DFT results

r²SCAN+rVV10 predicts that HgNa2SiTe4 (C2) has an energy of formation of -0.50 eV/atom.

r2SCAN predicts that Rh3Dy2Si (R-3m) has a bulk modulus of 157 GPa.

r²SCAN+rVV10 gives NbCo3Li2O8 (P4332) a shear modulus of 70 GPa and a Young's modulus of 182 GPa.

the study of a defect in DD-RSH-CAM (on r²SCAN+rVV10's structures) predicts that interstitial H in Cs2SnAs2 (Ibam) has a defect's acceptor level by DD-RSH-CAM, above the valence-band top of 1.59 eV, a defect's deepest level by DD-RSH-CAM, from the nearer band edge of 0.55 eV and an interstitial hydrogen's donor level below the conduction-band bottom, by DD-RSH-CAM of 0.55 eV.

r²SCAN+rVV10 predicts that LiSc2Os (Fm-3m) has an energy of formation of -0.30 eV/atom.

HSE06 predicts that TiBa2Si2O8 (P4bm) has a volume of 14.7 Å³/atom. Experimentally, it has a volume of 14.55 Å³/atom (diffraction).

HSE06 predicts that BiSbTe3 (R3m) has a calculated band gap of 0.69 eV.

HSE06+D3 gives Bi2Ge2Te5 (P-3m1) a volume of 29.0 Å³/atom.

r2SCAN gives BeAlB (F-43m) an energy of formation of -0.09 eV/atom.

r²SCANh predicts that WTiTlO5F (Ima2) has a calculated least direct gap of 4.28 eV, a calculated band gap with spin-orbit coupling of 4.14 eV, a density of 6.57 g/cm³ and an energy above competing phases of 23 meV/atom.

r2SCAN predicts that the (001) surface of MnPd3Cu4 (Immm) has a surface energy of 1.71 J/m2.

r2SCAN predicts that a (110)-oriented surface of Sn2Co6B (Fm-3m) has a work function of 4.28 eV.

r2SCAN gives SrZn2P2 (P-3m1) a calculated band gap of 1.09 eV. Experimentally, it has a band gap of 1.7 eV (powder, diffuse reflectance).

derived from a search for surface states (r²SCAN) predicts that Ba2Bi2O5 (P21/c) has a share of the crystal's semilocal gap that the face keeps of 100 %.

r2SCAN predicts that Ti6C3O2 (C2/m) has a net moment of 0.00 μB/atom.

r2SCAN gives Ag4Pt7 (C2/m) an energy of formation of -0.03 eV/atom.

r²SCAN+rVV10 gives Rh3LuC (Pm-3m) a volume of 13.8 Å³/atom.

r²SCANh predicts that hexagonal GeO2 has a net moment of 0.00 μB/atom.

r2SCAN predicts that a (111)-oriented surface of Ni12Fe3Ge (Im-3m) has a work function of 5.03 eV.

r2SCAN gives a (101)-oriented surface of Rh4Mg3As (I4/mmm) a surface energy of 1.78 J/m2.

a hydrogen-like model (on r²SCAN's band mass) gives a C_i center in GaIn3O6 (Ia-3) (remark: a hydrogen-like estimate) a defect's donor level, below the conduction-band bottom of 0.02 eV.

r²SCAN+U+rVV10 gives ScNi4Bi3O12 (P1) a largest atomic moment of 1.65 μB, a magnetisation of 0.00 T and a lead of parallel spins over the best other order of -59 meV per magnetic atom.

r2SCAN gives the (103) surface of SrPt2InGe (P4/nmm) a surface energy of 0.88 J/m2.

r²SCAN+U gives Magnéli phase V6O11 a bulk modulus of 198 GPa.